Calculated properties

Within an estimate of Ce³⁺'s light (PBEsol ΔSCF and a learned potential's force constants, scaled to measurement), BiLaO$_2$Cl$_2$ (Pmma, no. 51) is found to have an estimated energy of Ce³⁺'s 5d-4f emission of 3.22 eV.